r2SCAN+rVV10 run on cobalt platinum fluoride CoPtF6 (space group R-3, rhombohedral), 3 GPa finished: largest atomic spin magnetic moment = 2.679 μB
DFT-HSE06 run on calcium vanadium oxide Ca2VO3 (space group C2/m, monoclinic) finished: largest atomic spin magnetic moment = 2.392 μB
SCAN+rVV10 run on MnGe2SeTe2 (space group P3m1, trigonal) (remark: not the ground state) finished: largest atomic spin magnetic moment = 4.374 μB
AM05 run on iron tantalum oxide FeTaO4 (space group F222, orthorhombic) finished: largest atomic spin magnetic moment = 3.705 μB [measured: FeTaO4 (P42/mnm): ordered moment = 2.96 μB (for Fe, 77 K)]
DFT (LDA) run on Cs2BaMnBr6 (space group P-3m1) finished: largest atomic spin magnetic moment = 4.610 μB
LDA+U run on barium monoferrite (BaFe2S4) finished: largest atomic spin magnetic moment = 3.691 μB
TASK run on barium iron tantalum oxide Ba2FeTaO6 (space group Fm-3m, cubic), fixed Ba2AlTaO6 cell finished: largest atomic spin magnetic moment = 4.243 μB
LAK run on layered LiCrO2 finished: largest atomic spin magnetic moment = 2.874 μB [measured: ordered moment = 2.68 μB (for Cr, neutron diffraction)]
DFT-HSE06 run on manganese platinum chloride MnPtCl6 (space group R-3, rhombohedral) (remark: doubtful: two programs disagree under PBEsol) finished: largest atomic spin magnetic moment = 4.618 μB
HISS run on manganese zinc chloride MnZnCl2 (space group C2/m, monoclinic), fixed MnHgCl2 cell finished: largest atomic spin magnetic moment = 4.650 μB
DFT-HSE06 run on MnHfBr6 (space group R-3) finished: largest atomic spin magnetic moment = 4.676 μB
PBEsol+SOC run on Cs2NaFeCl6 double perovskite, [001]–[110] shear strain: +2.25% finished: largest atomic spin magnetic moment = 3.864 μB, maximum absolute local orbital moment = 0.034 μB [measured: unstrained Cs2NaFeCl6 (Fm-3m): ordered moment = 3.4 μB (for Fe, 1.5 K, neutron powder diffraction)]
DFT-PBEsol run on vanadium tungsten oxide VWO5 (space group P4/n, tetragonal) finished: largest atomic spin magnetic moment = 1.030 μB
DD-r2SCANH run on manganese titanium fluoride MnTiF6 (space group P-1, triclinic) finished: largest atomic spin magnetic moment = 4.674 μB
BEEF-vdW run on CsRb3Ni2O4 (space group Amm2) finished: largest atomic spin magnetic moment = 1.198 μB
DFT-PBEsol run on V3GaO8 (space group Cm), -1.2% uniaxial strain along [010] finished: largest atomic spin magnetic moment = 0.710 μB, strain energy Es = 1.229 meV atom⁻¹, uniaxial tensile stress (negative in compression) = -2.898 GPa